Computed values

crystal  space group  case  theory  remark  result  observed
Cr<sub>7</sub>Ge  Pm-3, no. 200  (111)-plane biaxial strain: +1%  HISS  -  electronic DOS in a window of about ±0.2 eV centered on the Fermi energy 0.465 states/eV per atom; ΔE vs. the undeformed cell 1.364 meV/atom; mean biaxial stress (tension positive) 1.952 GPa  -
Te2SbAsCl2  Cm  on the lattice of Te2BiAsCl2  DD-PBE0+SOC  doubtful: the k-points may have missed a band edge, or a crossing of bands  calculated minimum direct energy gap 1.048 eV  -
LiK<sub>4</sub>RbAs<sub>2</sub>  #166  -  MACE-MPA-0 (machine-learned potential)  -  bulk elastic modulus 15 GPa  -
ScAl<sub>6</sub>GaN<sub>8</sub>  P3m1, no. 156  under uniaxial strain of +2.4% in the [0001] direction  DFT-HSE06  -  calculated energy gap 3.72 eV  -
Fe<sub>3</sub>IrSi<sub>4</sub>  R3, no. 146  -  rMS-RPBEl  -  net magnetization 0.35 μB/atom  -
Sc<sub>3</sub>IrZn<sub>2</sub>  I4/mmm, no. 139  ordered I4/mmm structure with 56% unlike-atom pairs  DFT-r2SCAN  -  density 7.139 g cm⁻³; mean distance to the closest neighbouring atom 2.820 Å; lattice constant a 4.648 Å; unit-cell parameter c 19.72 Å  -
PbClI  Pnma, no. 62  -  HSE06@PBE  -  calculated minimum direct energy gap 3.564 eV  -
Ge<sub>3</sub>Cl<sub>2</sub>Br<sub>4</sub>  P-3m1, no. 164  (0001)-plane biaxial strain: +3.6%  r2SCAN+rVV10  -  strain perpendicular to the (0001) plane -3.708 %  -
CoPt2Cu3  Pmmm  -  DFT-PBEsol  -  ν<sub>H</sub> 0.333; polycrystalline longitudinal elastic wave velocity v<sub>l</sub> 4.754 km s⁻¹; aggregate shear-wave velocity V<sub>S</sub> 2.381 km s⁻¹; Debye temperature from elastic constants 342.1 K  -
Dy2CuGa  P4/mmm  -  LDA+U  not the ground state  net magnetization 2.60 μB/atom  -
orthorhombic Ag$_{2}$AlTe$_{4}$Zn  Ama2, orthorhombic  -  OFR2  doubtful: it includes the strain energy of another functional's geometry  enthalpy of formation -0.27 eV atom⁻¹  -
Ba<sub>4</sub>SnGe<sub>3</sub>O<sub>12</sub>  P1, no. 1  (001)-plane biaxial strain: -1%  DFT-HSE06  -  calculated minimum direct energy gap 4.720 eV; ΔE vs. the undeformed cell 1.402 meV/atom; mean biaxial stress (tension positive) -0.721 GPa  -
TbPtC<sub>2</sub>  Amm2, no. 38  under uniaxial strain of +2% in the [100] direction  HSE12s  -  calculated energy gap 0.00 eV  -
Pd<sub>3</sub>In  Pm-3m, no. 221  -  DFT-PBEsol  -  volume per atom 15.7 Å3/atom  -
FeBi2F8  C2/m  -  DFT-HSE06  -  lattice constant a 9.987 Å; b-axis length 7.340 Å; unit-cell parameter c 4.774 Å; density 6.320 g cm⁻³; mean distance to the closest neighbouring atom 2.106 Å; β angle of the conventional unit cell 110.0 degrees  -
Zr<sub>4</sub>ZnCdN  P-1, no. 2  keeping the Zr<sub>4</sub>ZnCdO lattice  DFT-HSE06  -  electronic DOS in a window of about ±0.4 eV centered on the Fermi energy 0.557 states/eV per atom  -
CoSn2  I4/mcm  -  DFT-HSE06  -  calculated energy gap 0.00 eV  -
SrIrIn  Pnma, no. 62  -  BLYP  -  electronic DOS in a window of about ±0.4 eV centered on the Fermi energy 0.487 states/eV per atom  -
Cd3Zn2Te5  Cm  +1.6% biaxial strain in the (100) plane  MS-PBEl  -  calculated energy gap 0.92 eV  Zn0.40Cd0.60Te (alloy, F-43m): band gap = 1.84 eV (film, 4.5 K, exciton photoluminescence plus binding energy)
hexagonal tantalum disilicide  -  -  DFT-r2SCAN  -  enthalpy of formation -0.45 eV atom⁻¹  formation enthalpy = -28 kcal/mol (approximate value)
AgCu  P4/mmm, no. 123  under uniaxial strain of -1% in the [100] direction  BEEF-vdW  doubtful  mean Fermi speed 11.66 10⁵ m/s  -
Pt2In  P63/mmc  on the lattice of Ni2In  DFT-PBEsol  -  electronic DOS in a window of about ±0.2 eV centered on the Fermi energy 0.270 states/eV per atom  -
TiWS3Se  P3m1  -  r2SCAN-L  -  calculated energy gap 0.00 eV  -
rock-salt AlSb  Fm-3m  -  HSE06+D3(BJ)  -  calculated energy gap 0.00 eV  AlSb (phase not stated): band gap = 1.6 eV (indirect, conduction minimum near X)